Formula	Symmetry	Theory	Volume [Å³ per atom]	experiment
tetragonal BaO2	I4/mmm	r2SCANh	16.5	volume = 16.52 Å³/atom (diffraction)
tetragonal TlCu4S3	P4/mmm, no. 123	r²SCAN	17.5	-
tetragonal LaCdO	P4/nmm, no. 129	r²SCAN	24.2	-
monoclinic SnNbO4	Cm, no. 8	r²SCAN	13.2	-